We ran GAM on Y2In (P6_3/mmc) and found that its volume is 29.2 Å³ per atom. Experiment gives it a volume of 28.26 Å³/atom (diffraction). We ran r²SCAN on stannite Cu2ZnSiTe4 (I-42m) (+2.4% isotropic strain within the (100) plane) and found that its volume is 27.1 Å³ per atom. When Be3MgSeTe3 (R3m) (-1.6% axial strain in the [0001] direction) is calculated with GGA-PBEsol, the volume is 22.9 Å³ per atom. We ran PET-OMat-S (machine-learned potential) on zircon-type ScVO4 (at p = 6 GPa) and found that its volume is 11.7 Å³ per atom. In experiments on ScVO4 (I41/amd) at ambient pressure, the volume is 11.72 Å³/atom (diffraction). We ran PET-OMat-S (machine-learned potential) on GeSb2Se2Te2 (R-3m) (-2% isotropic strain within the (10-10) plane) and found that its volume is 27.0 Å³ per atom. When Rb3OI (Pm-3m) is calculated with N12, the volume is 35.0 Å³ per atom. We ran DFT-LDA on L12 HfPt3 (Pm-3m) and found that its volume is 15.5 Å³ per atom. When HfPt3 (P63/mmc) is measured, the volume is 15.83 Å³/atom (diffraction). When Be4Se3S (Amm2) is calculated with r²SCAN-L, the volume is 17.2 Å³ per atom. When FeSnF6 (R-3) is calculated with GGA-PBEsol, the volume is 14.2 Å³ per atom. In experiments on it, the volume is 14.09 Å³/atom (diffraction). When Ga3Pt2 (P-3m1) is calculated with r²SCAN, the volume is 16.4 Å³ per atom. Measurements on Ga3Pt2 (P-3m1) find a volume of 15.95 Å³/atom (diffraction). We ran GGA-PBEsol on Cs4Cu4Te3Se (Cm) (-4.5% uniaxial strain along [100]) and found that its volume is 38.4 Å³ per atom. When AgSi (Immm) is calculated with MS-PBEl, the volume is 17.4 Å³ per atom.